First-principles data

| Formula | Symmetry | Functional | ΔH_f [eV per atom] | lab value |
|---|---|---|---|---|
| Y3HfN4 | R-3m | r2SCAN meta-GGA | -1.97 | - |
| Sc2ThLaBaSiSbS | P4/nmm, #129 | r2SCAN meta-GGA | -1.20 | - |
| Ti3Si | Pm-3m, #221 | r2SCAN meta-GGA | -0.44 | - |
| Ca3Cd7O10H10Cl10 | P21/m, #11 | HSE06+D3 | -1.55 | - |
| antiperovskite Sr3SbN | Pm-3m, #221 | r2SCAN+rVV10 | -1.17 | - |
| trigonal yttrium oxysulfide | - | r2SCAN meta-GGA | -3.52 | - |
| cubic quadruple perovskite Mn7CaO12 | - | r2SCAN meta-GGA | -2.23 | - |
| SrKI2F | P4/nmm, #129 | optB86b-vdW | -2.34 | - |
| SnCu2Br5 | I4/m, #87 | r2SCAN meta-GGA | -0.55 | - |
| Nb7Ta9C12N6 | P-31m, #162 | r2SCAN meta-GGA | -0.78 | - |
| TaSc6Te7I7 | R32, #155 | optB86b-vdW | -1.04 | - |
| AgCuBeSiTe4 | P2 | HSE06+D3 | -0.19 | - |
| Ba7SnV16O64Se8 | Pm, #6 | r2SCAN meta-GGA | -2.27 | - |
| Ta2ReAu | P4/nmm | r2SCAN meta-GGA | -0.26 | - |
| BiInO3 (bismuth indate) | R-3, #148 | vdW-DF3-opt2 | -1.49 | - |
| Mo3TiCu2Se8 | R-3m, #166 | r2SCAN+rVV10 | -0.66 | - |
| OsBeSi | Fdd2 | r2SCAN meta-GGA | -0.52 | - |
| Nb2InC (niobium indium carbide) | P-3m1, #164 | r2SCAN meta-GGA | -0.41 | - |
| PtSeO3 | C2/m, #12 | r2SCAN+rVV10 | -0.56 | - |
| MgSc3C2 | P63/mmc, #194 | r2SCAN meta-GGA | -0.50 | - |
| MgAl2O4 | Cmcm | HSE06 hybrid DFT | -3.00 | MgAl2O4 (Fd-3m): formation enthalpy = -2299 kJ/mol, or -3.404 eV/atom (298 K, NIST-JANAF thermochemical tables) |
| AlLiGeTe4 | I-4, #82 | r2SCAN+rVV10 | -0.47 | - |
| CuBiO2 | C2/c, #15 | r2SCAN+U+rVV10 | -1.00 | - |
| Zr7Sb2N6 | P-3m1, #164 | r2SCAN meta-GGA | -1.61 | - |